At the LDA level, PtPdNi₂Si₄ (space group Pm) shows a shortest distance from Pd to its first shell of neighbours of 2.412 Å and a longest distance from Pd to its first shell of neighbours of 2.836 Å.
According to PBE, SnF₂ (space group P4₁2₁2) (-1.6% strain applied along the [100] axis) has a volume of 19.9 Å³ per atom. In experiments on unstrained SnF2 (P212121), the volume is 18.11 Å³/atom (diffraction).
At the SCAN level, Li₃Ru₃PdO₈ (space group R-3m) (remark: doubtful: the run may have ended in a false, metastable or unconverged electronic or spin state) shows a calculated band gap of 0.00 eV.
At the PBE level, Cs₂LaYZn₂Te₆ (space group C2/m) (+2% strain applied along the [001] axis) shows a volume of 39.5 Å³ per atom.
At the rev-vdW-DF2 level, Ba2ScNbO6 (space group P4/mmm) shows a mean electron effective mass of 0.43 electron masses.
At the r2SCAN level, alpha-Ge shows a bulk modulus of 73 GPa. In the lab, it shows a bulk modulus of 77 GPa (diamond cubic).
According to PBEsol, ZrNb₃Si₄ (space group Pm) has a density of 6.403 g/cm³, a mean distance to the nearest neighbour of 2.518 Å, a lattice constant a of 5.083 Å, a lattice constant b of 3.737 Å, a lattice constant c of 6.585 Å and a β of the conventional cell of 90.71 °.
At the LDA level, Zr₂NbGe₆ (space group C222) shows a density of states within about 0.2 eV of the Fermi level of 0.298 states/eV per atom.